Calculated properties

We ran rVV10 on orthorhombic Mo₃ReS₈ [Imm2] and found that its cell volume per atom is 18.5 Å³/atom. Measurements on AuTi3 (Pm-3m) find a volume of 17.83 Å³/atom (diffraction). When alpha-AuTi₃ is calculated with BLYP, the cell volume per atom is 17.5 Å³/atom. When tetragonal MoPdVW [P4mm] (P4mm ordered phase, 43% dissimilar pairs) is calculated with PBEsol, the cell volume per atom is 14.6 Å³/atom. Experiment gives TeZn (F-43m) at ambient pressure a volume of 28.08 Å³/atom (diffraction). When hexagonal TeZn [P6₄22] (under 8 GPa) is calculated with HSE06, the cell volume per atom is 23.2 Å³/atom. We ran PBEsol on orthorhombic Co₇Fe [Fmmm] and found that its cell volume per atom is 10.5 Å³/atom. We ran PBEsol on ScAl2BP4 [Imm2] and found that its cell volume per atom is 18.7 Å³/atom. We ran HSE06 on L12 AlPt₃ (biaxial ε∥ = -0.8%, (110) plane) and found that its cell volume per atom is 14.5 Å³/atom. We ran r²SCAN on monoclinic BaBiLaO₆Sr [Cm] and found that its cell volume per atom is 16.6 Å³/atom. We ran SOGGA on rhombohedral ordered SrSi₀.₅Ge₀.₅H₆ [R-3m] (biaxial ε∥ = +1.2%, (0001) plane) and found that its cell volume per atom is 9.8 Å³/atom. When monoclinic Ca₃Cu₄In₂ [C2/m] is calculated with PBEsol, the cell volume per atom is 21.1 Å³/atom. We ran PBEsol on tetragonal BaIrPb [P4/nmm] (under 6 GPa) and found that its cell volume per atom is 25.5 Å³/atom. We ran PET-OMAD-S (machine-learned potential) on monoclinic Al₈AsN₄P₃ [Cm] (uniaxial strain ∥ [010]: +0.75%) and found that its cell volume per atom is 14.8 Å³/atom.